[HSE06] BaCu2GeS4 (P3121): theoretical E_g (direct) = 2.48 eV, theoretical SOC-corrected band gap = 2.41 eV; vs measured: band gap 2.47 eV (powder)
[r²SCANh] Ca8Ta11VO38 (P2), no spin: E_form = -3.16 eV atom⁻¹